Simulation summary

trigonal Sn7Si5 (P3m1, trigonal) (-3% equibiaxial strain in (0001)) was studied in DFT (PBE), where its lattice parameter along the a axis equals 4.218 Å, its length of lattice vector c equals 21.94 Å, its density equals 4.772 g/cm3, its mean NN distance equals 2.584 Å, its minimum distance from Si to its nearest neighbors equals 2.367 Å and its distance from Si to its farthest first-shell neighbor equals 2.631 Å.

rhombohedral ordered In0.2Al0.8N (R-3m, rhombohedral) (-0.75% equibiaxial strain in (0001)) was studied in DFT (PBEsol), where its lattice strain perpendicular to the (0001) planes equals 0.198 %.

Within DFT (PBE), PbSi2 (C2/m) is found to have a D(E_F) of 0.068 states/eV per atom.

rock-salt InSb (Fm-3m) (+1.5% biaxial strain in the (001) plane, other dimensions held) was studied in DFT-LDA (remark: without LO-TO splitting), where its highest optical phonon frequency at Γ equals 113 1/cm. As measured, unstrained InSb (zinc blende, F-43m) has a highest zone-centre phonon of 180 cm⁻¹ (Raman spectroscopy).

trigonal In3B5N8 (P3m1, trigonal) was studied in PBE+D3(BJ), where its volume equals 11.4 Å^3/atom.

cubic ScInSn (F-43m, cubic) was studied in r2SCAN meta-GGA, where its lowest optical-branch frequency at the BZ center (negative for an imaginary mode) equals 95.59 1/cm.

hexagonal Mo2VReS8 (P-6m2, hexagonal) (+2% equibiaxial strain in (0001)) was studied in r2SCAN+rVV10, where its net spin moment equals 0.13 μB/atom.

monoclinic ordered Co2Si0.75Ge0.25 (Pm, monoclinic) (spin-restricted) was studied in DFT (PBEsol), where its lattice parameter along the a axis equals 4.840 Å, its unit-cell parameter b equals 3.686 Å, its length of lattice vector c equals 7.027 Å, its density equals 8.323 g/cm3 and its mean NN distance equals 2.294 Å.

Sc5In2N7 (C2/m) (C2/m order with 38% unlike pairs) was studied in PET-OMat-S (machine-learned potential), where its lowest optical-branch frequency at the BZ center (negative for an imaginary mode) equals 108.3 1/cm.

Within PET-OMat-S (machine-learned potential), Lu3NTe3 (P-62m) is found to have a B_0 of 44 GPa.

tetragonal SrMnNO2 (P4/mmm, tetragonal) was studied in r2SCAN meta-GGA, where its electronic DOS in a window of about ±0.2 eV centered on the Fermi energy equals 0.176 states/eV per atom, its spin polarization around the Fermi energy equals 99.95 % and its maximum spin magnetic moment on a single atom equals 2.876 Bohr magnetons.

rhombohedral CrFeO3 (R3c, rhombohedral) (+2% equibiaxial strain in (0001)) was studied in DFT (PBE), where its volume equals 10.1 Å^3/atom.

Within DFT (PBE), cubic Ni2RuGe (Fm-3m, cubic) (remark: doubtful) is found to have a spin polarization around the Fermi energy of -14.66 % and a maximum spin magnetic moment on a single atom of 0.279 Bohr magnetons.

Within AM05, PbHgSSe (Pmm2) (remark: doubtful: it includes the strain energy of another functional's geometry) is found to have an enthalpy of formation of -0.32 eV per atom.

Within r2SCAN+rVV10, monoclinic ordered Hf0.5Zr0.5S2 (P2/m, monoclinic) (+2% (100) biaxial strain, out-of-plane dimension fixed) (remark: doubtful) is found to have an electron effective mass of 0.69 m_e.

Within HSE06 hybrid DFT, BiSbSe2Te (P2/m) is found to have a calculated bandgap of 0.66 eV. As measured, BiSbSe2Te (alloy, R-3m) has a band gap of 0.16 eV (300 K, onset of infrared transmittance).

rhombohedral NaGaO2 (R-3m, rhombohedral) was studied in GLLB-SC (remark: doubtful), where its directional harmonic mean hole mass ⟨1/m_h*⟩⁻¹ equals 1.647 m_e.

Cd2Mg2S3Se (Pmm2) was studied in PET-MAD-S 1.6+D3(BJ) (machine-learned potential), where its lowest optical-branch frequency at the BZ center (negative for an imaginary mode) equals 45.41 1/cm.

monoclinic InSe (uniaxial strain ∥ [010]: +0.75%) was studied in PBE+D3(BJ) (remark: without LO-TO splitting), where its highest optical phonon frequency at Γ equals 211 1/cm. Experiment gives unstrained InSe (γ (3R), R3m) a highest zone-centre phonon of 225 cm⁻¹ (single crystal, A1 nonpolar mode, Raman scattering).

Within DFT (PBE), hexagonal HfSiC2 (P63mc, hexagonal) (+1.5% equibiaxial strain in (0001)) is found to have a lattice strain perpendicular to the (0001) planes of -0.781 %.

cotunnite (PbCl2) was studied in PBE0@PBE, where its calculated bandgap equals 5.51 eV. As measured, PbCl2 (Pnma) has a band gap of 4.86 eV (probably a direct gap, at an unstated temperature, from optical spectra, on microcrystals embedded in NaCl).

Sn3HfTi2O9 (P4mm) was studied in SevenNet-0 (machine-learned potential) (remark: without LO-TO splitting), where its highest optical phonon frequency at Γ equals 877 1/cm.

orthorhombic AgSe (Cccm, orthorhombic) was studied in DFT-LDA, where its density equals 6.463 g/cm3, its mean NN distance equals 2.532 Å, its unit-cell parameter b equals 5.798 Å, its length of lattice vector c equals 6.642 Å and its min. NN distance for Ag equals 2.532 Å.

tetragonal Gd5Pd2Cd (I4/mcm, tetragonal) was studied in PBE+U, where its calculated E_g sampled on the k-grid (possibly larger than the full-zone gap, set to 0 when less than 0.1 eV) equals 0.00 eV.